DFT results

V$_2$Se$_3$ in R$\bar{3}$c, No. 167 was studied in r2SCAN (remark: not the ground state; doubtful), where its volumetric mass density equals 6.084 g/cm^3, its avg. NN distance r$_{NN}$ equals 2.476 Å, its lattice parameter a equals 6.180 Å, its c-axis length equals 16.77 Å and its average Se-site bond length (4 nearest neighbors) equals 2.504 Å.
HfZrVS6 in Cm (spins ferromagnetic) was studied in r2SCAN+D3(BJ), where its formation energy per atom equals -1.57 eV/atom.
BSiSbN$_4$ in R3, No. 146 was studied in PBEsol, where its electron band mass equals 0.68 mₑ.
MoNb$_2$O$_8$ in Cmm2, No. 35 (-3.6% [010] uniaxial strain) was studied in r2SCAN, where its strain energy E$_s$ equals 17.28 meV/atom and its uniaxial normal stress (compression negative) equals -10.51 GPa.
Within LAK, CdSn$_4$PbSe$_6$ in P2/m, No. 10 (in the unit cell of PbSn$_4$ZnSe$_6$) is found to have a theoretical band-gap energy of 0.00 eV.
TiMn2Fe5 in I4/mmm (+1.5% biaxial strain in the (001) plane) was studied in r2SCAN (remark: doubtful), where its lattice parameter a equals 3.632 Å, its c-axis length equals 16.12 Å, its volumetric mass density equals 6.824 g/cm^3, its avg. NN distance r$_{NN}$ equals 2.569 Å, its smallest first-neighbour distance of manganese equals 2.569 Å and its maximum distance from Mn to its first-shell neighbors equals 2.711 Å.
Within r2SCAN+D3(BJ), WV2S2Se4 in P3m1 (spins ferromagnetic) is found to have a largest on-site spin moment of 1.095 μB.
CoPtNiSi3 in Pmm2 (-3.6% uniaxial strain along [100]) was studied in AM05, where its theoretical band-gap energy equals 0.00 eV.
Within PBEsol, NiPtFe$_3$Mn$_3$ in P4mm, No. 99 is found to have an electronic DOS in a window of about ±0.2 eV centered on the Fermi energy of 1.144 states/eV per atom, a degree of spin polarisation around E$_F$ of -8.93 % and a largest on-site spin moment of 2.099 μB.
Within LDA, CaH$_2$Se$_2$ in P$\bar{3}$m1, No. 164 (remark: doubtful: it includes the strain energy of another functional's geometry) is found to have a formation energy per atom of -0.79 eV/atom.
Within PBEsol, HfBa$_2$OS$_3$ in Immm, No. 71 ((001)-plane biaxial strain: +1%) is found to have a cell volume per atom of 24.0 Å³ per atom.
Within optB88-vdW, NbTi$_2$N$_3$ in Immm, No. 71 ((010)-plane biaxial strain: -3%) is found to have a cell volume per atom of 9.6 Å³ per atom.
Within rVV10, MgTiN2 in P3m1 (remark: doubtful) is found to have a harmonic average of the effective mass of holes over crystal directions of 0.514 mₑ.
In$_2$La$_6$C in Fm$\bar{3}$m, No. 225 was studied in optPBE-vdW, where its electronic DOS in a window of about ±0.2 eV centered on the Fermi energy equals 1.076 states/eV per atom.
Within r2SCAN, PbNb$_5$ in Cmmm, No. 65 ((010)-plane biaxial strain: -1%) is found to have an electronic DOS in a window of about ±0.2 eV centered on the Fermi energy of 0.770 states/eV per atom, a strain energy E$_s$ of 3.006 meV/atom and an average in-plane normal stress (+ tensile, − compressive) of -2.609 GPa.
MnMgSe$_2$ in P$\bar{4}$m2, No. 115 (pressurized to 1.5 GPa) was studied in HSE06, where its largest on-site spin moment equals 4.478 μB.
MgSbSe$_2$I in C2/m, No. 12 was studied in PBEsol+D3, where its electron band mass equals 0.29 mₑ.
CdAu$_6$Sb in Pmm2, No. 25 was studied in r2SCAN (remark: without LO-TO splitting), where its top zone-centre optical mode equals 142 cm⁻¹.
Within MACE-MPA-0 (machine-learned potential), Ag$_2$AlRu$_6$Nb$_3$ in Immm, No. 71 is found to have a cell volume per atom of 15.5 Å³ per atom.
Cu$_2$ScHfSi$_2$ in P2$_1$/m, No. 11 was studied in LDA, where its theoretical band-gap energy equals 0.00 eV.
Within QSGW, Mg$_4$KPAs$_2$ in P4/mmm, No. 123 is found to have a theoretical band-gap energy of 2.08 eV.
Within MACE-MPA-0+D3(BJ) (machine-learned potential), AlInO$_3$ in R3c, No. 161 ((10$\bar{1}$0)-plane biaxial strain: -1%) is found to have a strain energy E$_s$ of 1.932 meV/atom and an average in-plane normal stress (+ tensile, − compressive) of -3.027 GPa.
SnCd$_2$S$_3$ in P$\bar{3}$m1, No. 164 was studied in PET-MAD-S 1.6 (machine-learned potential), where its formation energy per atom equals -0.64 eV/atom.
Within r2SCAN, PbSiCl$_6$ in Fm$\bar{3}$m, No. 225 is found to have a theoretical band-gap energy of 2.23 eV.
In$_2$SSe$_2$ in Immm, No. 71 was studied in PBEsol, where its formation energy per atom equals -0.43 eV/atom.
Within PET-OMAD-S (machine-learned potential), Pb$_5$Cu$_4$Y$_2$ in I4/mmm, No. 139 is found to have a cell volume per atom of 22.0 Å³ per atom.
In the lab, unstrained NbSe2 (P-6m2) shows a volume of 22.24 Å³/atom (diffraction). Within rVV10, 1T-NbSe2 in P-3m1 (-2.4% uniaxial strain along [11-20]) is found to have a cell volume per atom of 22.3 Å³ per atom.
Within r2SCAN, Mn$_3$Nb$_2$Ti in P4/mmm, No. 123 (+3.6% strain along the [001] axis, no transverse cell relaxation) (remark: doubtful) is found to have an avg. NN distance r$_{NN}$ of 2.647 Å, a smallest first-neighbour distance of titanium of 2.652 Å and a maximum distance from Ti to its first-shell neighbors of 2.652 Å.
Within PBEsol, B$_2$PAs in P3m1, No. 156 ((0001)-plane biaxial strain: -2.4%) is found to have a cell volume per atom of 12.0 Å³ per atom.
Ag$_8$Ge in I4/mmm, No. 139 was studied in r2SCAN, where its formation energy per atom equals 0.06 eV/atom.
NbMo2Pt2Al6 in Cm was studied in HSE06 (remark: doubtful: this method may have relaxed the cell to another structure than the given one), where its cell volume per atom equals 15.3 Å³ per atom.
Within r2SCAN+D3(BJ), Zr$_2$HfS$_3$Se$_3$ in R3, No. 146 (-0.5% [11$\bar{2}$0] uniaxial strain) is found to have a cell volume per atom of 23.9 Å³ per atom.